First-principles data

vdW-DF2 predicts that Cr1 Fe1 O6 Sr4 [C2/m, No. 12] (-0.8% strain applied along the [001] axis) has a net spin moment of 0.17 μB/atom.

DFT (LDA) gives UPd2Sn2 [I4/mmm] a formation energy from the elements of -0.17 eV atom⁻¹.

r²SCAN+D3(BJ) predicts that C3H6N8 [P-1, No. 2] (remark: doubtful) has a harmonic mean of the directional hole effective masses of 2.665 m0.

DFT-r2SCAN gives Au1 F6 Rb1 [R-3, No. 148] (under biaxial strain of +0.5% in the (0001) plane) an energy difference ΔE with respect to the unstrained lattice of -0.153 meV/atom and a ⟨σ∥⟩ (tension positive) of 0.245 GPa.

SCAN+rVV10 predicts that Co1 Hf2 V3 [R-3m, No. 166] has a density of states within about 0.2 eV of the Fermi energy of 0.711 states/eV per atom.

PET-OMat-S (machine-learned potential) gives Pb1 Se3 Sn2 [Immm, No. 71] an average volume per atom of 28.5 Å3/atom.

DFT-r2SCAN gives In5C3N [P63mc] (-1.5% biaxial strain in the (10-10) plane) an average volume per atom of 16.5 Å3/atom.

DFT-r2SCAN predicts that Ge1 Hg2 P1 Sb3 Sn1 [P1, No. 1] has a formation energy from the elements of 0.05 eV atom⁻¹.

DFT-r2SCAN predicts that Ca1 Ga4 O7 [C2/c, No. 15] (+4.5% [100]/[010] shear strain) has an energy difference ΔE with respect to the unstrained lattice of 1.906 meV/atom and a shearing stress (τ) of 0.948 GPa.

DFT-r2SCAN gives Ag6GeSO8 [I41/amd] (+0.5% biaxial strain in the (001) plane) an a-axis lattice constant of 7.014 angstrom, a cell parameter along the c axis of 18.16 angstrom, a mass density of 6.541 g/cc, an avg. NN distance rNN of 1.861 angstrom, a min. Ge–1NN distance of 1.767 angstrom and a longest Ge bond length in the first coordination shell of 1.767 angstrom. In experiments on unstrained Ag6GeSO8 (I41/amd), a = 7.149, c = 18.063 Å (diffraction).

DFT-r2SCAN predicts that Cd2 S2 Sn1 Te1 [I4/mmm, No. 139] (constrained to the Pb2SnS2Te lattice) has an avg. NN distance rNN of 2.782 angstrom and an average nearest-neighbor distance at the 6-coordinate Cd site of 3.039 angstrom.

DFT-HSE06 gives Cs1 H5 O8 P2 [P-1, No. 2] (biaxially strained by +3% in the (100) plane, cell otherwise fixed) a calculated Eg^dir of 7.505 eV.

DFT (LDA) gives As1 Ca1 Li1 [P-6m2, No. 187] an average volume per atom of 20.2 Å3/atom.

optB88-vdW gives Bi1 Sb3 Se3 [R-3m, No. 166] a density of states within about 0.4 eV of the Fermi energy of 0.100 states/eV per atom.

r²SCAN+rVV10 predicts that Cr1 Hf2 Ni1 [P4/mmm, No. 123] has a density of states within about 0.2 eV of the Fermi energy of 0.809 states/eV per atom, an average band velocity magnitude at EF of 3.576 10⁵ m/s, a spin polarization around the Fermi energy of -16.33 % and a maximum local spin moment of 2.152 μ_B.

DFT-HSE06 gives Ag1 Ga2 P1 Se2 [I-4m2, No. 119] (under biaxial strain of -0.5% in the (001) plane) a calculated Eg^dir of 1.340 eV, an energy difference ΔE with respect to the unstrained lattice of 0.379 meV/atom and a ⟨σ∥⟩ (tension positive) of -0.461 GPa.